First-principles data

| Formula | Space group | System | experiment | Theory | Remark | Result |
|---|---|---|---|---|---|---|
| Hf7Nb12Mo2W7C21 | R3, No. 146 | well-separated dopants | - | DFT-r2SCAN | - | DOS within ~0.4 eV of E_F 0.294 states/eV per atom |
| Ru3Ir8 | C2/m | - | - | HISS | - | DOS within ~0.4 eV of E_F 0.653 states/eV per atom |
| CoPdNi2Te6 | R3, No. 146 | copper incorporated on the nickel sublattice (next to 1 Pd and 6 Te), substituted fraction x = 1/6 | - | PBEsol+SOC | - | DOS within ~0.4 eV of E_F 0.606 states/eV per atom |
| Fe3Ge | Pm-3m, No. 221 | - | ordered moment = 2.2 μB (for Fe, by magnetisation measurements) | r²SCAN+rVV10 | - | DOS within ~0.4 eV of E_F 0.495 states/eV per atom; highest spin moment of any atom 2.750 Bohr magnetons |
| WRh3 | P63/mmc, No. 194 | ruthenium incorporated on the rhodium sublattice, substituted fraction x = 1/18 | - | DFT-PBEsol | - | DOS within ~0.4 eV of E_F 0.672 states/eV per atom |
| Sr3SbO6 | R-3, No. 148 | barium incorporated on the strontium sublattice (site 1 of 2), substituted fraction x = 1/12 | - | DFT-PBEsol | doubtful: the average over energy may be far from the value at the Fermi level itself, and can even change the other way | DOS within ~0.4 eV of E_F 0.822 states/eV per atom |
| MgCu4Bi | F-43m, No. 216 | tin incorporated on the bismuth sublattice, doped with 25% tin | - | r²SCAN+rVV10 | - | DOS within ~0.4 eV of E_F 0.284 states/eV per atom |
| Ti6C5F | C2/m, No. 12 | - | - | HISS | - | DOS within ~0.4 eV of E_F 0.238 states/eV per atom |